DFT results

tetragonal BaTiO3 (P4mm) by PET-OMat-S (machine-learned potential) → atomic volume 14 A^3/atom; vs experiment: volume = 12.81 Å³/atom (298 K, diffraction)
Mn2YGe2C (P4/mmm, tetragonal) by MACE-MPA-0 (machine-learned potential) → atomic volume 14 A^3/atom